DFT results

Q: What does the Hubbard-I limit (on PBEsol, with multiplets scaled as the lanthanides' are) give for Al₄Pu (Imma)?
A: The f-ion valence in the Hubbard-I approximation is 3 and the VB → f electron transfer energy in the Hubbard-I limit is 2.4 eV.

Q: What does the Hubbard-I limit (on PBEsol, with multiplets scaled as the lanthanides' are) give for NiPuSi₃ (I4mm)?
A: The f-ion valence in the Hubbard-I approximation is 3 and the VB → f electron transfer energy in the Hubbard-I limit is 2.1 eV.

Task: estimate the the Hubbard-I limit (on PBEsol, with multiplets scaled as the lanthanides' are) result for GaIrU (P-62m).
Answer: f-ion valence in the Hubbard-I approximation 4 and VB → f electron transfer energy in the Hubbard-I limit 0.5 eV

Q: What does the Hubbard-I limit (on PBEsol, with multiplets scaled to measurement) give for BiPd₂Gd₅ (I4/mcm)?
A: The f-ion valence in the Hubbard-I approximation is 3 and the VB → f electron transfer energy in the Hubbard-I limit is 4.1 eV.

Task: estimate the the Hubbard-I limit (on PBEsol, with multiplets scaled to measurement) result for Al₄YEu (F-43m).
Answer: f-ion valence in the Hubbard-I approximation 2

Task: estimate the the Hubbard-I limit (on PBEsol, with multiplets scaled to measurement) result for ZrCeSb (I4/mmm).
Answer: f-ion valence in the Hubbard-I approximation 3 and VB → f electron transfer energy in the Hubbard-I limit 3.5 eV